At the TASK level, rhombohedral In4NAs2Sb (space group R3m) shows an average DOS within approximately ±0.2 eV of the Fermi level of 0.098 states/eV per atom.
At the r2SCAN level, trigonal NbWRh6 (space group P-3m1) shows a calculated bandgap energy of 0.0 eV.
According to PET-OMat-S (machine-learned potential), Co6PtNi (space group C2/m) has an arithmetic mean of the Voigt and Reuss shear moduli of 88.39 GPa, an aggregate Young's modulus Y (VRH) of 224.9 GPa, a ν_VRH of 0.272, a longitudinal wave velocity of the polycrystalline aggregate of 5.081 km/s, an aggregate shear-wave velocity V_S of 2.843 km/s and a Debye temperature Θ_D from the average sound velocity of 417.1 K.
According to r2SCAN+rVV10, Hf4SnS8Te2 (space group P3m1) has a ΔE_f of -1.5 eV atom⁻¹.
At the LDA level, tetragonal Li2BaNb2O7 (space group I4/mmm) shows a calculated E_g (direct) of 1.897 eV.
According to rev-vdW-DF2, orthorhombic Pb4S3Se (space group Pmm2) has a calculated E_g (direct) of 0.919 eV.
According to PBEsol, hexagonal Bi3O (space group P63/mcm) (remark: doubtful) has an average DOS within approximately ±0.2 eV of the Fermi level of 0.302 states/eV per atom.
According to LDA, C18H12N4 (space group P-1) (at 0.5 GPa) (remark: doubtful) has a hole conductivity effective mass (directional harmonic mean) of 0.777 m0.
According to HSE06, ScB4N5 (space group I-4) has a cell volume per atom of 7 Å^3/atom.
At the r2SCAN+SOC level, monoclinic OsRuFe2P4 (space group Pm) (remark: doubtful: the run may have ended in a false, metastable or unconverged electronic or spin state) shows an average DOS within approximately ±0.2 eV of the Fermi level of 0.361 states/eV per atom and a maximum atom-resolved spin moment of 0.517 Bohr magnetons.
According to GW (G0W0 from r2SCAN), C6H6O7 (space group P212121) (at 2 GPa) has a calculated E_g (direct) of 7.852 eV.
According to HSE06, hexagonal Na2Ga2GeSn (space group P-6m2) has a ΔE_f of 0.0 eV atom⁻¹.
At the MS1 level, Ba2MnB2O6 (space group C2/m) (spins ferromagnetic) shows a ΔE_f of -2.7 eV atom⁻¹.
At the CHGNet 0.3.0+D3(BJ) (machine-learned potential) level, TiSHCl (space group R3m) (+0.8% biaxial strain in the (0001) plane) shows a cell volume per atom of 15 Å^3/atom.
According to PBEsol, rhombohedral Zr2WTi2C5 (space group R-3m) (ordering with R-3m symmetry, 25% of pairs unlike) has an elastic tensor component C33 of 506.5 GPa, an elastic tensor component C44 of 207.5 GPa, a relative energy vs. the R-3m ordering with 0% heteroatomic pairs of 5.616 meV per atom, a ν_VRH of 0.214, a longitudinal wave velocity of the polycrystalline aggregate of 8.237 km/s and an aggregate shear-wave velocity V_S of 4.968 km/s.
At the LDA level, orthorhombic Sr2Cu2O5 (space group Pbam) (under uniaxial strain of +2.4% in the [100] direction) shows an average DOS within approximately ±0.4 eV of the Fermi level of 0.618 states/eV per atom.
According to OFR2, rhombohedral AgCO3 (space group R-3c) (biaxial ε_∥ = +2%, (0001) plane) has an average DOS within approximately ±0.2 eV of the Fermi level of 0.484 states/eV per atom, an E_strain of 3.158 meV per atom and an average in-plane normal stress (+ tensile, − compressive) of 2.428 GPa.
At the HSE06 level, monoclinic SnSe (space group P21/m) (under uniaxial strain of -3% in the [100] direction) shows a calculated bandgap energy of 0.7 eV. Experimentally, unstrained SnSe (orthorhombic Pnma layered) has a band gap of 0.83 eV (295 K, near-infrared absorption spectroscopy).
According to SOGGA, orthorhombic Co2PtNi (space group Amm2) (biaxial ε_∥ = -3%, (100) plane) has a maximum atom-resolved spin moment of 1.740 Bohr magnetons.
At the mBEEF level, Ruddlesden–Popper Sr4V3O10 (remark: not the ground state) shows a net magnetization of 0.2 Bohr magnetons per atom.
At the PBEsol level, rhombohedral Ag3Cu2NiSb2 (space group R3m) shows a cell volume per atom of 16 Å^3/atom.
According to LAK, monoclinic HfTi3O8 (space group Cm) (biaxial ε_∥ = +2%, (001) plane) has a calculated bandgap energy of 2.8 eV.
At the SevenNet-l3i5 (machine-learned potential) level, tetragonal Ti2Cu3 (space group I4/mmm) (biaxial ε_∥ = +0.5%, (001) plane) shows an E_strain of 0.237 meV per atom and an average in-plane normal stress (+ tensile, − compressive) of 0.545 GPa.
At the HSE06 level, rhombohedral double perovskite Ba2BiSbO6 shows a calculated E_g (direct) of 4.003 eV and a median ħω of optical transitions of 9.061 eV.